Computed values

When titanium(III) nitride is calculated with r2SCAN meta-GGA, the volume is 9.5 Å³ per atom. In the lab, it shows a volume of 9.49 Å³/atom (diffraction).

We ran PET-OMat-S+D3(BJ) (machine-learned potential) on HfSiC<sub>2</sub> (P-4m2, No. 115) and found that its volume is 13.0 Å³ per atom.

When rock-salt stannous selenide is calculated with DFT-LDA, the volume is 25.7 Å³ per atom. Experimentally, it has a volume of 27.27 Å³/atom (diffraction).

We ran PET-OMAD-S (machine-learned potential) on rock-salt NbC (Fm-3m) (+1.2% uniaxial strain along [110]) and found that its volume is 11.1 Å³ per atom. In the lab, unstrained NbC (Fm-3m) shows a volume of 11.16 Å³/atom (diffraction).

We ran r2SCAN meta-GGA on TaRu<sub>2</sub>Al (P4/mmm, No. 123) and found that its volume is 14.5 Å³ per atom.

We ran GGA-PBEsol on NbW (P4/nmm, No. 129) (superlattice with a 2 + 2 repeat) and found that its volume is 16.5 Å³ per atom.

When GaBP2 (R3m) is calculated with GGA-PBEsol, the volume is 15.6 Å³ per atom.

When Sn7Si (P-43m) is calculated with GGA-PBEsol, the volume is 32.8 Å³ per atom.